Calculated properties

- InGa$_2$AlSb$_4$ (space group P-42m, #111): optB88-vdW (remark: without LO-TO splitting) highest optical phonon frequency at Γ 288 cm⁻¹
- Na$_2$BaSnBr$_6$ (space group R3, #146): PBEsol volume 33.6 Å³/atom
- MgTi2C (space group R-3m): PBEsol lowest zone-center optical phonon frequency (negative if imaginary) 118.6 cm⁻¹
- Y2GaSi2 (space group C2/m): r2SCAN-L DOS near E$_F$ (about ±0.4 eV) 0.444 states/eV per atom
- HfMoN (space group P4/nmm, #129): SG4 compression modulus 277 GPa
- LiO$_2$Cl (space group Cmcm, #63): rev-vdW-DF2 (remark: doubtful: the differences between the cells may be largely numerical noise or rounding) lowest zone-center optical phonon frequency (negative if imaginary) 94.11 cm⁻¹
- TaHf$_4$VC$_3$ (space group P3m1, #156): AM05 (remark: doubtful: it includes the strain energy of another functional's geometry) ΔE$_f$ -0.56 eV per atom
- Ba$_2$SrAs$_2$ (space group P-3m1, #164): r²SCAN lattice constant a 5.460 Å, cell parameter along the c axis 7.090 Å, crystallographic density D$_x$ 4.647 g/cc, mean nearest-neighbour (NN) spacing 3.277 Å
- ZnSiO$_3$ (space group C2/m, #12): r²SCAN mean Si-site bond distance (CN = 6) 1.817 Å
- K$_2$SrPb$_2$Se$_4$ (space group C2/m, #12): PBEsol (remark: doubtful) static dielectric constant 14.5
- HfNi2Si2 (space group I4/mmm): PET-OMAD-S (machine-learned potential) arithmetic mean of the Voigt and Reuss shear moduli 68.66 GPa, polycrystalline Young's modulus (Hill) 182.2 GPa, second-order elastic constant C$_{11}$ 242.4 GPa, second-order elastic constant C$_{12}$ 124.9 GPa, second-order elastic constant C$_{13}$ 148.9 GPa, second-order elastic constant C$_{33}$ 254.4 GPa
- Ca$_2$LaS$_3$ (space group P-3m1, #164): BLYP volume 25.4 Å³/atom
- Ti4V2C3 (space group P31m): optB88-vdW volume 12.3 Å³/atom
- MgY$_2$Cu (space group P4mm, #99), in the MgY$_2$Ag lattice: r²SCAN (remark: doubtful: two programs disagree under PBEsol) ρλ product along [001] 46.08 10⁻¹⁶ Ω m²
- CdHg$_2$ZnTe$_4$ (space group P3m1, #156): v2-sregTM (remark: doubtful: the gap is so narrow that the bands may be inverted) m$_e$* 0.03 mₑ
- ScAg$_2$InO$_4$ (space group P-3m1, #164): HSE06 calculated electronic band gap 2.20 eV
- TlPbTeI (space group R3m, #160): PET-OMAD-S (machine-learned potential) compression modulus 27 GPa
- V$_7$Cr (space group I4/mmm, #139), (001) biaxial strain, ε = +1.5%: HSE06 lowest zone-center optical phonon frequency (negative if imaginary) 52.43 cm⁻¹
- Ti$_2$GaC (space group R3m, #160): PBEsol volume 13.4 Å³/atom
- RbSc2Cl7 (space group Cmmm), -3% biaxial strain in the (001) plane: HSE06 calculated electronic band gap 3.83 eV
- Bi$_2$S$_2$Se (space group R-3m, #166), +1.6% [1-100] uniaxial strain: rev-vdW-DF2 lowest zone-center optical phonon frequency (negative if imaginary) 44.79 cm⁻¹
- AgY$_2$ (space group P4/mmm, #123): revTPSS (remark: doubtful: it includes the strain energy of another functional's geometry) ΔE$_f$ -0.18 eV per atom
- moganite (SiO$_2$) (space group C2/c, #15), (010) biaxial strain, ε = +1%: r2SCAN+D3(BJ)-ATM volume 12.6 Å³/atom [observed: unstrained SiO2 (C2/c): volume 12.67 Å³/atom (298 K, diffraction)]
- HfPt$_2$SSe$_5$ (space group P3m1, #156): rVV10 lowest zone-center optical phonon frequency (negative if imaginary) 22.20 cm⁻¹